| Formula | Symmetry | Case | Theory | Remark | Result | measured |
|---|---|---|---|---|---|---|
| HgCd3S3Se | P3m1 | on the lattice of HgZn3S3Se | PET-OMat-S (machine-learned potential) | without LO-TO splitting | highest-frequency Γ mode without LO–TO splitting 364 cm-1 | - |
| V₉Ga₈Al₄ | C2/m, no. 12 | - | DFT-PBE | - | maximum spin magnetic moment on a single atom 0.000 μ_B | - |
| Al₃PAs₂ | I4̄m2, no. 119 | - | DFT-PBE | - | theoretical smallest direct gap 1.840 eV | - |
| hcp Ti | - | strained +5.4% in shear between [0001] and [11̄00] | PET-MAD-S 1.6 (machine-learned potential) | without LO-TO splitting | highest-frequency Γ mode without LO–TO splitting 192 cm-1 | - |
| HgCuSTe | R3m, no. 160 | - | PET-OMat-S (machine-learned potential) | - | atomic volume 25.5 Å³ per atom | - |
| Bi₂FeAlO₆ | P4/mmm, no. 123 | - | SCAN | doubtful: it includes the strain energy of another functional's geometry | E_f -1.72 eV per atom | - |
| β-MgCl2 | P-3m1 | - | PBE+D3(BJ) | - | unit-cell parameter a 3.616 Å; c 5.848 Å; crystal density 2.388 g cm⁻³; mean nearest-neighbour (NN) spacing 2.500 Å; closest interatomic contact involving magnesium 2.500 Å | a = 3.641, c = 5.927 Å (diffraction); MgCl2 (R-3m): density 2.316 g/cm³ (293 K) |
| ordered ZnSe₀.₅Te₀.₅ | P3m1, no. 156 | biaxially strained by -0.5% in the (112̄0) plane | PBE+D3 | - | softest optical mode frequency at q = 0 (negative if unstable) 30.06 cm-1 | - |
| WMoS₂Se₂ | P6̄m2, no. 187 | - | PET-OMAD-S+D3(BJ) (machine-learned potential) | - | E_f -0.83 eV per atom | - |
| Cu₂FeSnSe₄ | I4̄2m, no. 121 | biaxially strained by +1.5% in the (001) plane | DFT-PBEsol | - | atomic volume 22.4 Å³ per atom | - |
| CuV₄O₁₁ | Cm, no. 8 | - | PBE+U | - | net spin moment 0.06 Bohr magnetons per atom | - |
| Mo₂Ag₂Cu | I4mm, no. 107 | - | DFT-PBE | - | C33 200.7 GPa; C44 82.35 GPa | - |